{"compound": "Au5Mn", "space_group": "Cmmm", "system": "at the lattice parameters of MnPd5", "method": "r2SCAN+rVV10", "net magnetic moment [μB/atom]": 0.73}
{"compound": "Ag3NbS3Se", "space_group": "R3m", "method": "DFT-PBEsol", "static dielectric constant": 5.9}
{"compound": "AgAuYIn", "space_group": "F-43m", "method": "DFT-HSE06", "remark": "doubtful", "mean Fermi velocity [10⁵ m/s]": 9.147}
{"compound": "In2AuAg", "space_group": "Amm2", "method": "DFT-PBEsol", "formation energy [eV/atom]": -0.13}
{"compound": "SO2", "space_group": "P2_1", "system": "external pressure of 3 GPa", "method": "vdW-DF-C09", "calculated band gap [eV]": 1.08}
{"compound": "Cd2HgZn2Se5", "space_group": "R3m", "system": "on the lattice of Cd2HgZn2S5", "method": "DFT-HSE06", "calculated band gap [eV]": 1.35}
{"compound": "Mg2Zn3S4Te", "space_group": "R3m", "system": "+1.5% biaxial strain in the (0001) plane", "method": "SevenNet-0 (machine-learned potential)", "volume [Å³/atom]": 23.6}
{"compound": "Mg3CdTeS3", "space_group": "R3m", "method": "DFT-r2SCAN", "mean electronic relative permittivity": 4.548, "long-wavelength refractive index (mean over directions)": 2.132, "birefringence (extraordinary less ordinary index)": 0.025}
{"compound": "Ga6N2P2SbAs", "space_group": "P1", "system": "at the lattice parameters of Al6N2P2SbAs", "method": "DFT-PBEsol", "density of states within about 0.4 eV of the Fermi level [states/eV per atom]": 0.079}
{"compound": "AlIn5P3As3", "space_group": "P3m1", "method": "DFT-PBEsol", "lowest optical phonon at the zone centre (negative if imaginary) [cm⁻¹]": 30.85, "mean lattice thermal conductivity at 300 K [W/(m K)]": 19.30, "lattice thermal conductivity across the c axis at 300 K [W/(m K)]": 22.03, "mean lattice thermal conductivity at 300 K with a single isotope of each element [W/(m K)]": 19.35}
{"compound": "Ni3Sb", "space_group": "P6_3/mmc", "method": "PBEsol+DMFT", "largest lasting moment of a d shell in the paramagnet [μB]": 0.089, "largest instantaneous moment of a d shell [μB]": 0.975, "mass enhancement of the quasiparticles": 1.508}
{"compound": "beta-Ga2O3", "space_group": "C2/m", "system": "+1% biaxial strain in the (001) plane", "method": "DFT-PBEsol", "lowest optical phonon at the zone centre (negative if imaginary) [cm⁻¹]": 106.0, "mean electronic relative permittivity": 4.208, "long-wavelength refractive index (mean over directions)": 2.051, "experimental value": "unstrained Ga2O3 (C2/m): electronic permittivity 3.72 (square of refractive index), refractive index 1.92 (at 589 nm)"}
{"compound": "Ti2C", "space_group": "P4_2/mnm", "method": "DFT-r2SCAN", "resistivity times mean free path, ρλ (along c) [10⁻¹⁶ Ω m²]": 8.823}
{"compound": "orthorhombic perovskite NbKO3", "system": "+1.2% biaxial strain parallel to (001)", "method": "DFT-PBEsol", "volume [Å³/atom]": 13.1, "experimental value": "unstrained NbKO3 (Amm2): volume 12.94 Å³/atom (diffraction)"}
{"compound": "PtZn5V2", "space_group": "C222", "method": "DFT-r2SCAN", "lowest optical phonon at the zone centre (negative if imaginary) [cm⁻¹]": 24.09}
{"compound": "Au2AsPO8", "space_group": "C2", "method": "DFT-r2SCAN", "lowest optical phonon at the zone centre (negative if imaginary) [cm⁻¹]": 90.44, "mean electronic relative permittivity": 3.933, "long-wavelength refractive index (mean over directions)": 1.983}
{"compound": "Ba2MgCdZn2Se6", "space_group": "C2/m", "method": "DFT-PBEsol", "remark": "doubtful", "hole mass (harmonic mean over directions) [m_e]": 0.460}
{"compound": "ordered TlAgSe0.5Te0.5", "space_group": "P-6m2", "method": "DFT-r2SCAN", "formation energy [eV/atom]": -0.27}
{"compound": "GeSe", "space_group": "R-3m", "system": "+1.2% [1-100]/[11-20] shear strain", "method": "r2SCAN+rVV10", "energy relative to the unstrained cell [meV/atom]": 0.480, "shear stress [GPa]": 0.539}
{"compound": "FePt", "space_group": "P4/nmm", "method": "MS-PBEl", "remark": "doubtful: it relaxed to a cell whose proportions differ from the given one's by over 8%", "density of states within about 0.2 eV of the Fermi level [states/eV per atom]": 0.714, "mean Fermi velocity [10⁵ m/s]": 3.879, "spin polarisation near the Fermi level [%]": -57.26, "largest spin moment on one atom [μB]": 2.978, "experimental value": "FePt (P4/mmm): ordered moment 2.8 μB (for Fe)"}
{"compound": "Ga2InLuN4", "space_group": "P3m1", "method": "DFT-PBEsol", "elastic constant C13 [GPa]": 96.91, "elastic constant C33 [GPa]": 271.5, "elastic constant C44 [GPa]": 37.11, "Poisson's ratio (Hill average)": 0.334, "longitudinal speed of sound in a polycrystal [km/s]": 5.492, "transverse speed of sound in a polycrystal [km/s]": 2.745}
{"compound": "Zn2BeCdS4", "space_group": "P3m1", "system": "+4.5% [1-100]/[0001] shear strain", "method": "DFT-r2SCAN", "lowest optical phonon at the zone centre (negative if imaginary) [cm⁻¹]": 42.93, "mean electronic relative permittivity": 5.337, "long-wavelength refractive index (mean over directions)": 2.310}
{"compound": "3R-MoSe2", "space_group": "R3m", "method": "r2SCAN+D3(BJ)", "volume [Å³/atom]": 20.5}
{"compound": "PdIrSc2", "space_group": "P4/mmm", "method": "DFT-HSE06", "remark": "doubtful: differences from other cells or methods may come from unequal k-meshes, smearings or other settings; without LO-TO splitting", "highest zone-center phonon frequency [cm-1]": 315}
{"compound": "Ga2WTi5", "space_group": "I4/mmm", "method": "r2SCAN+SOC", "formation energy [eV/atom]": -0.30}
{"compound": "KTaO3", "space_group": "R-3", "method": "DSH", "calculated band gap [eV]": 7.70, "experimental value": "KTaO3 (Pm-3m): band gap 3.5 eV (powder, diffuse reflectance)"}
{"compound": "Mg3HgTe4", "space_group": "P-43m", "system": "at 8 GPa", "method": "DFT-PBEsol", "remark": "without LO-TO splitting", "highest zone-center phonon frequency [cm-1]": 322}
{"compound": "ordered CdS0.25Se0.5Te0.25", "space_group": "R3m", "system": "(10-10)-plane biaxial strain: +2%, cell clamped out of plane", "method": "MACE-MPA-0 (machine-learned potential)", "energy relative to the unstrained cell [meV/atom]": 6.680, "mean in-plane stress, positive in tension [GPa]": 1.668}
{"compound": "cubic BaSi2", "system": "+2.4% biaxial strain parallel to (001)", "method": "DFT-HSE06", "calculated smallest direct gap [eV]": 0.358, "energy relative to the unstrained cell [meV/atom]": 8.917, "mean in-plane stress, positive in tension [GPa]": 2.336, "experimental value": "BaSi2 (Pnma): smallest direct gap 1.39 eV (film, 500 nm, 295 K, direct absorption edge from photocurrent spectrum)"}
{"compound": "Cr7Ge", "space_group": "Pm-3", "method": "GAM", "density of states within about 0.2 eV of the Fermi level [states/eV per atom]": 0.938}
{"compound": "WTe3Se8", "space_group": "R-3m", "method": "rVV10", "remark": "doubtful: the cell and its end members may not have kept one structure", "energy of mixing from TeSe2 and WSe2 in the R-3m structure [meV/atom]": 34.42}
{"compound": "AlInO3", "space_group": "R32", "method": "DFT-PBEsol", "formation energy [eV/atom]": -2.28}